formula, symmetry, case, theory, remark, computed VBM–CBM gap [eV], expt.
rhombohedral Sb2S3, #166, "2D sheet, 1 layer", PBE+D3, -, 0.7, "bulk Sb2S3 (antimonite, Pnma): band gap 1.7 eV"
monoclinic BaNCSCl(010) surface, #11, 6.9 Å film, r²SCAN, -, 4.3, -
NaLiAl2O4, C2221, -, HSE06@PBE, -, 5.8, -
LiIrGa2, -, "(110)-oriented slab, about 8 Å thick", RPBE, -, 0.0, -
In2GaP2As, Imm2, -, HSE06@PBE, -, 1.4, -
monoclinic ScNbP2Br2, #6, -, GLLB-SC, -, 1.2, -
alpha-GeSe, Pnma, "sheet, 3 layers", rev-vdW-DF2, -, 0.9, "GeSe (Pnma): band gap 1.26 eV (nanostructure, 4 layers, diffuse reflectance)"
ZrNCl, R-3m, "sheet, 2 layers", LDA, -, 1.8, bulk ZrNCl (R-3m): band gap 2.5 eV
GaAlSb2, P3m1, "(11-20) surface, 4.4 Å film", PBE0@PBE, -, 2.7, -
tetragonal K2Na4MnCl8, #139, -, HSE06, -, 4.9, -
tetragonal NbZrO4, #115, -, PBEsol, -, 0.0, -
ScSe, -, "(001) film, about 8 Å thick", PBEsol, -, 0.0, -
orthorhombic C, #69, "2D sheet, 2 layers", rev-vdW-DF2, -, 0.0, "C (graphene): band gap 0.0 eV (monolayer, large-area graphene, zero-gap)"
M'-YTaO4, P2/c, -, WC, -, 4.0, "band gap 5.1 eV (powder, absorption edge and luminescence excitation)"
triclinic KLi3PbO4, #2, -, HSE06@PBE, -, 3.0, -
Ge2NBr, Pmn21, -, HSE06@PBE, -, 1.3, -
Ge2Bi2Te5, Cm, -, PW91, doubtful, 0.2, -
monoclinic ordered W0.6Mo0.4(100) surface, #12, 6.4 Å film, PBE, -, 0.0, -
trigonal ordered Hg0.5Zn0.5S(11-20) surface, #156, 3.9 Å film, HSE06@PBE, -, 3.2, -
h-ScN, P63/mmc, -, LDA, -, 0.2, ScN (Fm-3m): band gap 0.9 eV
trigonal Ga2AlN3(11-20) surface, #156, 9.5 Å film, HSE06@PBE, -, 3.2, "Ga2AlN3 (alloy, P63mc): band gap 4.09 eV (film, photoluminescence peak)"
β-MoGe2(001) surface, -, 12.3 Å film, PBE+rVV10L, -, 0.0, "bulk MoGe2 (phase not stated): band gap 0 eV (metallic, no gap)"
orthorhombic ordered In0.6Ga0.4As(100) surface, #44, 4.2 Å film, PBE0, -, 2.8, -
rhombohedral Si2CGe, #160, -, vdW-DF-cx, -, 0.0, -